First-principles data

rigid-ion Morse (force field) run on barium strontium oxide Ba4SrO5 [I4/m] (remark: without LO-TO splitting) finished: top optical phonon = 384 cm⁻¹
PBEsol run on GaSi3C3N [Pm] finished: lowest optical phonon at the zone centre (negative if imaginary) = 179.5 cm⁻¹, mean electronic relative permittivity = 6.784, long-wavelength refractive index (mean over directions) = 2.605
PBEsol run on AlK2O2F [P-3m1] finished: volume = 13 Å³ per atom
PBEsol run on orthorhombic lanthanum gallate finished: volume = 12 Å³ per atom [measured: volume 11.78 Å³/atom (diffraction)]
HSE06 run on Al-Cu compound Al2Cu [Pmmm] (remark: doubtful: it includes the strain energy of another functional's geometry) finished: energy of formation = -0.1 eV per atom [measured: Al2Cu (I4/mcm): formation enthalpy -9.75 kcal/mol (298 K)]
rev-vdW-DF2 run on ScAuF4 [P4/mmm] finished: energy of formation = -2.6 eV per atom
EAM (force field) run on Ti-Pt-Pd compound TiPtPd2 [Cmcm] (remark: without LO-TO splitting) finished: top optical phonon = 259 cm⁻¹
r²SCAN run on tantalum tungsten vanadium germanide TaWV2Ge2 [P4mm] finished: volume = 15 Å³ per atom
optB88-vdW run on Ca2SCl2 [P-3m1] finished: volume = 25 Å³ per atom
r2SCAN+SOC run on yttrium titanium germanide YTiGe [P4/nmm] finished: energy of formation = -0.8 eV per atom
r²SCAN run on Cd4SSe2Te [I-4] (remark: doubtful) finished: static permittivity = 10
SevenNet-l3i5 (machine-learned potential) run on molybdenum tantalum niobium carbide MoTa2NbC4 [P4/mmm] finished: bulk modulus = 318 GPa
PET-OMat-S (machine-learned potential) run on Ta-Ru compound Ta5Ru [C2/m], -1.5% [010] uniaxial strain finished: lowest optical phonon at the zone centre (negative if imaginary) = 112.7 cm⁻¹
HSE06 run on LuSbO4 [C2/c] finished: volume = 12 Å³ per atom
r²SCAN run on Mg-Ti-Cu-Zn compound MgTiCuZn [F-43m], (110) biaxial strain, ε = +1% finished: lowest optical phonon at the zone centre (negative if imaginary) = 117.2 cm⁻¹
HSE06 run on Cd2Hg3S3Se2 [Imm2] finished: energy of formation = -0.5 eV per atom
MVS run on titanium dioxide(B) [C2/m], +1% [001] uniaxial strain finished: calculated smallest direct gap = 3.511 eV [measured: unstrained TiO2 (anatase, I41/amd): smallest direct gap 3.5 eV]
PBEsol run on zinc-blende beryllium telluride, -1.5% [001] uniaxial strain finished: volume = 22 Å³ per atom
HSE06 run on palladium nickel fluoride PdNiF6 [R-3], strained +1.5% in shear between [0001] and [11-20] finished: mean distance to the nearest neighbour = 1.915 Å, shortest distance from Pd to its first shell of neighbours = 1.903 Å, longest distance from Pd to its first shell of neighbours = 1.907 Å
HSE06 run on Mn-Pb compound MnPb4 [Im-3m] finished: elastic constant C44 = 14.05 GPa, largest spin moment on one atom = 4.361 μB, Poisson's ratio (Hill average) = 0.306, longitudinal speed of sound in a polycrystal = 2.579 km/s, transverse speed of sound in a polycrystal = 1.364 km/s, elastic Debye temperature = 145.3 K
PBEsol run on hafnium thorium fluoride HfThF8 [I-4m2] finished: lowest optical phonon at the zone centre (negative if imaginary) = 65.18 cm⁻¹, mean electronic relative permittivity = 2.591, long-wavelength refractive index (mean over directions) = 1.610, birefringence (extraordinary less ordinary index) = -0.100
PBEsol run on Na2SiGeH6 [Pm] finished: transverse speed of sound in a polycrystal = 2.224 km/s, elastic Debye temperature = 314.4 K
optB88-vdW run on B19 PtV [Pmma] finished: volume = 14 Å³ per atom [measured: PtV (P4/mmm): volume 14.08 Å³/atom (diffraction)]
rev-vdW-DF2 run on gallium antimonide Ga2Sb [P6_3/mmc] finished: volume = 23 Å³ per atom
PET-MAD-S 1.6 (machine-learned potential) run on Ga2MgGeN4 [I-4] finished: shear modulus (Hill average) = 104.8 GPa, Young's modulus (Hill average) = 262.1 GPa, elastic constant C11 = 252.8 GPa, elastic constant C12 = 135.8 GPa, elastic constant C13 = 134.1 GPa, elastic constant C33 = 262.5 GPa
HSE06+D3(BJ) run on Cu2SiO3 [Cmc21] finished: calculated band gap = 2.9 eV
r²SCAN run on Bi2Ba5OTe [P4/mmm] (remark: without LO-TO splitting) finished: top optical phonon = 210 cm⁻¹
LDA run on La-Ag-Al compound LaAg2Al2 [I4/mmm], (110) biaxial strain, ε = -1.5% finished: volume = 20 Å³ per atom
r²SCAN run on sodium cesium niobium oxide Na2CsNbO4 [I-42m], (001) biaxial strain, ε = -3% finished: static permittivity = 6
r²SCAN run on GaAl3In2Zn2Sr2 [C2], constrained to the Sr2Zn2In2Cd3Ga lattice finished: density of states within about 0.2 eV of the Fermi level = 0.316 states/eV per atom
PBEsol run on SiIn [Amm2] finished: volume = 21 Å³ per atom
PBEsol run on Nb-Ru-Au compound Nb6RuAu [Pm-3] finished: Poisson's ratio (Hill average) = 0.322, longitudinal speed of sound in a polycrystal = 5.616 km/s, transverse speed of sound in a polycrystal = 2.879 km/s, elastic Debye temperature = 373.6 K